DFT results

[r2SCAN meta-GGA] MoReOs8 [Amm2]: formation energy = 0.0 eV per atom
[r2SCAN meta-GGA] MnCoB (100) surface [Fmmm]: workfunction = 5.0 eV
[r2SCAN+U] Ba8Mn3Os4WO24 [R-3m]: D_calc = 7.94 g/cm³, ΔE vs. competing phases = -4 meV/atom
[r2SCAN+rVV10] Ta2SiO7 [C2/c]: magnetic moment = 0.0 μ_B/atom
[r2SCAN+U] Mn2O3(OH) [Pm]: atomic volume = 9 Å³/atom
[r2SCAN meta-GGA] ScTcO4 [I4_1md]: bulk modulus B_0 = 211 GPa
[r2SCAN+rVV10] Pb5O4 [P4/nmm]: D_calc = 9.64 g/cm³, ΔE vs. competing phases = 13 meV/atom, cohesion energy = 4.11 eV per atom, N(E_F) = 0.05 per eV per atom
[r2SCAN+rVV10] CdMn3S4 [P3m1]: D_calc = 3.81 g/cm³, ΔE vs. competing phases = 16 meV/atom, cohesion energy = 4.01 eV per atom
[r2SCAN meta-GGA] ZnGeF4 [P2_1]: formation energy = -2.4 eV per atom
[r2SCAN meta-GGA] CaMnFeThO6 [P2_1]: largest site-resolved magnetic moment = 3.78 μB, saturation magnetisation μ_0M_s = 0.00 T, magnetic energy difference ΔE = E_other − E_FM (lowest-energy other order) = -112.2 meV per magnetic atom
[r2SCAN meta-GGA] brezinaite (Cr3S4) [C2/m]: atomic volume = 17 Å³/atom [measured: volume 15.71 Å³/atom (diffraction)]
[r2SCAN+rVV10] LiZn2ScS4 [P3m1]: shear elastic modulus = 33 GPa, Young's modulus of elasticity = 86 GPa
[r2SCAN+DMFT at 600 K with a fixed double counting] L12 Fe3Ga, double counting: fixed, bands: r2scan, kelvin: 600: percentage of magnetic-ion-derived states at the poorer edge of the DMFT gap E_g, reported as 0 if E_g is zero or set by a wide band = 0.00 %, mean long-time local moment on iron in dynamical mean-field theory = 1.70 μB
[r2SCAN meta-GGA] CoNi2B2 [Pnnm]: shear elastic modulus = 113 GPa, Young's modulus of elasticity = 297 GPa
[r2SCAN meta-GGA] Y2Mg2RuIr4Zn3 [Pm]: bulk modulus B_0 = 151 GPa
[r2SCAN+U] Hf2MoO6 [P-1] (remark: the magnetic order is undecided): largest site-resolved magnetic moment = 1.15 μB, saturation magnetisation μ_0M_s = 0.23 T, magnetic energy difference ΔE = E_other − E_FM (lowest-energy other order) = 0.0 meV per magnetic atom
[r2SCAN+rVV10] Pb2F3 [P4/nmm]: atomic volume = 18 Å³/atom
[r2SCAN+U] MnFe3In3GaO12 [P6_3/mmc]: bulk modulus B_0 = 190 GPa
[r2SCAN meta-GGA] CoBe3O [P-4m2]: formation energy = -1.3 eV per atom
[r2SCAN meta-GGA] WRu3B [Pm-3m]: magnetic moment = 0.0 μ_B/atom
[r2SCAN+DMFT at 600 K with a fixed double counting, paramagnetic] MnAl2 [C2/c], double counting: fixed, bands: r2scan, kelvin: 600: energy gap from paramagnetic DMFT = 0.0 eV, largest equal-time local moment along one axis in DMFT = 2.37 μB
[r2SCAN meta-GGA] B5C2 [P2_1/c]: shear elastic modulus = 251 GPa, Young's modulus of elasticity = 573 GPa
[r2SCAN meta-GGA] Tl5PbSi3 [P2_1/m]: atomic volume = 27 Å³/atom
[r2SCAN meta-GGA] SrBS3 [P-1], no spin: D_calc = 2.74 g/cm³, cohesion energy = 4.60 eV per atom
[spin-polarised G₀W₀@HSE06] Cu3SiO4 [I-42m]: energy of the lowest unoccupied d state relative to the CBM (G0W0 on HSE06) = 0.00 eV
[r2SCAN meta-GGA] Ga5Hf6N10 [P3m1]: D_calc = 10.23 g/cm³, cohesion energy = 6.06 eV per atom, N(E_F) = 0.164 per eV per atom
[r2SCAN meta-GGA] YMoAlC [C2/m]: atomic volume = 16 Å³/atom
[r2SCAN meta-GGA] WGa [C2/m]: atomic volume = 18 Å³/atom
[r2SCAN meta-GGA] BaSm2MnHPO2F2 [R3m]: energy gain ΔE of the spin-spiral (SS) state vs. the lowest collinear state = 14.5 meV per magnetic atom, magnitude of the spin-spiral wave vector q = 297 ° per nm, spin-spiral period = 12 Å, canting angle from collinear alignment of the spin spiral's closest spins that rotate relative to each other = 60 deg
[r2SCAN+U] Cu3MnO4 [Cc]: bulk modulus B_0 = 173 GPa
[r2SCAN+U] Fe2W2O9 [Cmc2_1]: largest site-resolved magnetic moment = 3.68 μB, saturation magnetisation μ_0M_s = 0.00 T, magnetic energy difference ΔE = E_other − E_FM (lowest-energy other order) = -173.4 meV per magnetic atom
[r2SCAN meta-GGA] Ag5Au3Si2 [Cmcm]: formation energy = 0.0 eV per atom